First-principles data

We ran PBEsol on VGa in P21/m and found that its volume is 13.6 Å3/atom. We ran PET-MAD-S 1.6 (machine-learned potential) on Mg3Cd3Se2Te4 in P3m1 and found that its volume is 31.9 Å3/atom. When KLi2Sb in R-3m is calculated with AM05, the volume is 27.9 Å3/atom. When CsKS in P4/nmm is calculated with r²SCAN+D3(BJ), the volume is 35.1 Å3/atom. We ran LDA on TaWMoRu in F-43m and found that its volume is 15.1 Å3/atom. When β-strontium bromide in Fm-3m is calculated with PET-MAD-S 1.6 (machine-learned potential), the volume is 33.7 Å3/atom. Experiment gives SrBr2 (P4/n) a volume of 32.22 Å³/atom (diffraction). When ordered ZnS0.5Se0.5 in P3m1 (ε_[0001] = +1.5%, uniaxial) is calculated with AM05, the volume is 21.6 Å3/atom. When ordered Ta0.5Nb0.5P in Pmm2 (-0.75% (010) biaxial strain) is calculated with PET-OMat-S (machine-learned potential), the volume is 15.9 Å3/atom.